formula; space group; system; experiment; functional; remark; result
CuMg4O5; I4/mmm; -; -; r2SCAN; -; E_f -2.49 eV atom⁻¹
Fe6H; P4/mmm; -; -; r2SCAN; -; magnetic moment 2.23 μB/atom
3R-zirconium dichloride; -; -; -; r2SCAN; -; "D_calc 3.98 g cm⁻³; formation energy ΔEcp relative to the most competing phases -80 meV atom⁻¹; energy of cohesion 4.72 eV atom⁻¹"
CaTm4OsTe4; I4/m; -; -; r2SCAN+rVV10; 4f moments left out; magnetic moment 0.00 μB/atom
Ag3AlGe2; Cmmm; -; -; r2SCAN; -; magnetic moment 0.00 μB/atom
ilmenite-type magnesium metagermanate; -; -; MgGeO3 (Pbca): optical gap = 5.68 eV (polycrystal, 295 K, diffuse reflectance); DD-RSH-CAM with spin-orbit coupling; -; theoretical bandgap energy 7.67 eV
Hf2Mo2N; Fd-3m; -; -; r2SCAN; -; magnetic moment 0.00 μB/atom
MnRhSi; P-62m; -; -; r2SCAN; -; "maximum local magnetic moment 3.77 Bohr magnetons; magnetization 1.12 T; abs((N_↑ − N_↓)/(N_↑ + N_↓)) at EF 20 %; min(E_non-FM) − EFM 40.8 meV per magnetic atom"
Ba3MgTe4; P6_3/mmc; -; -; r2SCAN; -; "D_calc 5.06 g cm⁻³; formation energy ΔEcp relative to the most competing phases 123 meV atom⁻¹; energy of cohesion 3.85 eV atom⁻¹"
chromium(II) orthosilicate; P4_2/mcm; -; -; r2SCAN+U; -; "D_calc 3.91 g cm⁻³; formation energy ΔEcp relative to the most competing phases 116 meV atom⁻¹"
(110)-oriented Mn2NbGa surface; Fm-3m; -; -; r2SCAN+rVV10; -; electron work function 4.39 eV
NiGe2O5; P-1; -; -; r2SCAN+U; -; theoretical bandgap energy 2.55 eV
HfMo4C5; R-3m; -; -; r2SCAN; -; E_f -0.30 eV atom⁻¹
Co3Cu5; R-3m; double counting: fixed, bands: pbesol, kelvin: 600; -; PBEsol+DMFT at 600 K with a fixed double counting, paramagnetic; -; "DMFT spectral gap in the paramagnetic state 0.0 eV; DFT+DMFT mass enhancement factor 2.64; Sommerfeld coefficient γ per formula unit from DMFT 77.9 mJ/(mol K²); largest long-time local moment (z component, paramagnetic DMFT) 0.94 Bohr magnetons; largest equal-time local moment along one axis in DMFT 1.63 Bohr magnetons"
AgNiO3; Cmmm; -; -; r2SCAN; -; magnetic moment 0.00 μB/atom
CaSm2O4; Pbam; -; -; r2SCANh; 4f levels left out; theoretical bandgap energy 3.86 eV
Sc9B; R-3m; -; -; r2SCAN; -; average volume per atom 22.6 Å³ per atom
TbV4Fe8; I4/mmm; -; -; r2SCAN; 4f moments left out; "maximum local magnetic moment 2.57 Bohr magnetons; magnetization 0.73 T; abs((N_↑ − N_↓)/(N_↑ + N_↓)) at EF 48 %"
Li5Fe3O8; C2; -; -; r2SCAN+U; -; average volume per atom 8.6 Å³ per atom
(11-20)-oriented HfTi2 surface; P6/mmm; -; -; r2SCAN; -; electron work function 4.21 eV
Ni3CoO4; R-3m; -; -; HSE06; -; theoretical bandgap energy 4.07 eV
LiHgAs; Pnma; -; -; r2SCAN+rVV10; -; "D_calc 7.60 g cm⁻³; energy of cohesion 2.09 eV atom⁻¹; Fermi-level density of states 0.065 per eV per atom"
La2O3; Pnma; (100) surface; -; r2SCAN; -; surface energy 0.70 J m⁻²
Sr3PdSb3; C2/m; non-spin-polarized; -; r2SCAN; -; average volume per atom 31.0 Å³ per atom
HfNbMn3Zn; P6_3mc; -; -; r2SCAN; -; average volume per atom 15.5 Å³ per atom
Zn3GaN3; P2_1/m; -; -; r2SCAN; -; average volume per atom 11.6 Å³ per atom
CaBi2TeSe3; R-3m; -; -; r2SCAN; -; theoretical minimum direct band gap 0.79 eV
CuMg3O4; Cmmm; -; -; r2SCAN+U; -; average volume per atom 9.4 Å³ per atom
Ca4Ga5As; P-3m1; -; -; r2SCAN; -; "D_calc 4.16 g cm⁻³; formation energy ΔEcp relative to the most competing phases 55 meV atom⁻¹; energy of cohesion 3.28 eV atom⁻¹; Fermi-level density of states 0.31 per eV per atom"
HfCr4; P4/nmm; -; -; r2SCAN+rVV10; -; "D_calc 8.70 g cm⁻³; formation energy ΔEcp relative to the most competing phases 75 meV atom⁻¹; energy of cohesion 4.26 eV atom⁻¹; Fermi-level density of states 0.31 per eV per atom"
K2RuTaO6; Cmmm; -; -; r2SCAN; -; average volume per atom 12.2 Å³ per atom
WReC2; R-3m; -; -; the RPA on the bulk modulus (on r2SCAN's orbitals); -; B0 (RPA) 318 GPa